Computed values

Pb7S4Se3 (C2/m, #12) by r2SCAN → lattice constant a 7.421 Å, lattice constant b 4.286 Å, lattice constant c 24.62 Å
ordered SrS0.8Se0.2 (C2/m, #12), P_S (site 2 of 2), 1 in 12 by HSE06 → lattice constant a 14.33 Å, lattice constant b 4.324 Å, lattice constant c 10.49 Å, mean distance from the doped site to its 6 nearest neighbours 3.084 Å, change in volume per atom 0.736 %
beta-germanium(IV) nitride, Ni_Ge, 16.7% Ni by r2SCAN → lattice constant a 8.066 Å, lattice constant c 3.065 Å, mean distance from the doped site to its 4 nearest neighbours 1.845 Å, change in volume per atom 0.254 %
GaRh7 (Fm-3m, #225), Al_Ga, 1 in 4 by r2SCAN → lattice constant a 7.595 Å, mean distance from the doped site to its 12 nearest neighbours 2.679 Å, change in volume per atom -0.098 %
LuRh2 Laves phase, Pt_Rh, 1 in 16 by r2SCAN → lattice constant a 7.424 Å, mean distance from the doped site to its 6 nearest neighbours 2.648 Å, change in volume per atom 0.391 %
YZrN2 (P4/mmm) by r2SCAN → lattice constant a 3.346 Å, lattice constant c 4.714 Å
RuCo2PtSi2 (P4mm) by PBEsol → lattice constant a 2.782 Å, lattice constant c 9.121 Å, density 11.06 g/cm³, mean distance to the nearest neighbour 2.411 Å, mean distance from Pt to its 14 nearest neighbours 2.808 Å
L10 AuCu (P4/mmm), Y substituting for Au, 1 in 16 by PBEsol → lattice constant a 2.896 Å, lattice constant c 3.453 Å, mean distance from the doped site to its 12 nearest neighbours 2.828 Å, change in volume per atom 1.944 %
HfTaV2Ge2 (P4mm) by r2SCAN → lattice constant a 3.628 Å, lattice constant c 7.172 Å
AgIr3Sn4Sr2 (P-4m2, #115) by r2SCAN → lattice constant a 4.612 Å, lattice constant c 10.80 Å
Cu2SnS3 (Cmc21) by r2SCAN → lattice constant a 11.44 Å, lattice constant b 6.618 Å, lattice constant c 6.337 Å, density 4.736 g/cm³, mean distance to the nearest neighbour 2.314 Å, shortest distance between two atoms 2.292 Å; vs measured: a = 11.457, b = 6.627, c = 6.322 Å (laboratory powder XRD, on the paper's own axes); Cu2SnS3 (cubic, F-43m): density 4.69 g/cm³ (X-ray density from lattice parameters)
C6Cs2FeMnN6 (I4/mmm, #139), P_C, 1 in 12 by PBEsol → lattice constant a 7.080 Å, lattice constant c 9.933 Å, mean distance from the doped site to its nearest neighbour 1.560 Å, change in volume per atom 1.946 %
ordered Cd0.5Zn0.5S0.875Se0.125 (P3m1, #156) by r2SCAN → lattice constant a 3.992 Å, lattice constant c 26.45 Å
Zn2SiO4 (I-42d), Mg substituting for Zn, 1 in 8 by HSE06 → lattice constant a 7.037 Å, lattice constant c 6.488 Å, mean distance from the doped site to its 4 nearest neighbours 1.966 Å, change in volume per atom -0.200 %
CrMo2N2Ta (P4mm, #99) by r2SCAN → lattice constant a 3.061 Å, lattice constant c 7.612 Å
O6SnTa2 (C2/m, #12) by HSE06 → lattice constant a 10.02 Å, lattice constant b 3.850 Å, lattice constant c 7.524 Å, density 7.292 g/cm³, mean distance to the nearest neighbour 1.945 Å, β of the conventional cell 115.2 °